Simulation summary

rock-salt ScN; WC; average volume per atom: 11.2 Å³ per atom [experiment: volume 11.39 Å³/atom (diffraction)]
2H-MoTe2 (P6_3/mmc); DFT-LDA; bulk modulus: 47 GPa [experiment: bulk modulus 39.4 GPa (by x-ray diffraction under pressure, on a powder)]
orthorhombic Li2CdSiO4 (C222_1), +1.5% uniaxial strain along [001]; GGA-PBE; E(ε) − E(0): 0.618 meV/atom; σ (uniaxial, tension positive): 1.210 GPa
trigonal SnSiO4 (P321); r2SCAN meta-GGA; calculated band gap Eg: 3.01 eV
cubic WO3 (Pm-3m), +1.5% biaxial strain in the (110) plane, other dimensions held; SevenNet-0 (machine-learned potential); lowest optical-branch frequency at the BZ center (negative for an imaginary mode): -194.7 1/cm
TlSe-type TlInS2 (I4/mcm); DFT-LDA; calculated lowest direct band-gap energy E_dir: 0.517 eV [experiment: TlInS2 (layered, C2/c): smallest direct gap 2.58 eV (10 K, absorption and reflection spectroscopy)]
Fe3AlO6 (R3), +1.6% uniaxial strain along [0001], other dimensions held; SevenNet-l3i5 (machine-learned potential); E(ε) − E(0): 2.149 meV/atom; σ (uniaxial, tension positive): 4.327 GPa
tetragonal GaAl2N3 (I-4m2); HSE06@PBE; calculated band gap Eg: 4.53 eV [experiment: GaAl2N3 (alloy, P63mc): band gap 4.87 eV (film, optical transmittance and reflectance)]
omega-Zr (P6/mmm); r2SCAN meta-GGA; average volume per atom: 23.1 Å³ per atom [experiment: Zr (Im-3m): volume 23.72 Å³/atom (diffraction)]
α-Si3N4 (P31c), -1.5% biaxial strain in the (10-10) plane; GGA-PBEsol (remark: without LO-TO splitting); highest optical phonon frequency at Γ: 1041 1/cm [experiment: unstrained Si3N4 (P31c): highest zone-centre phonon 1034 cm⁻¹ (powder, Raman spectroscopy at room temperature)]
t-Se, +0.8% biaxial strain in the (10-10) plane; PET-OMat-S+D3(BJ) (machine-learned potential); E(ε) − E(0): 0.583 meV/atom; mean in-plane stress σ∥ (positive = tensile): 0.419 GPa
trigonal CuZnO2 (P3m1); MACE-MPA-0 (machine-learned potential); bulk modulus: 126 GPa
trigonal Ta2Nb2CN3 (P3m1); PET-OMat-S (machine-learned potential); enthalpy of formation: -0.96 eV/atom
hexagonal CoRu3 (P-6m2), on the lattice of CoCu3; GGA-PBE (remark: doubtful); maximum spin magnetic moment on a single atom: 0.001 Bohr magnetons
Al2TeSe, two-dimensional structure, +2% biaxial strain in its plane; PBE0@PBE; calculated band gap Eg: 3.08 eV
monoclinic CuCrWS4 (P2/m); MACE-MPA-0 (machine-learned potential); enthalpy of formation: -0.42 eV/atom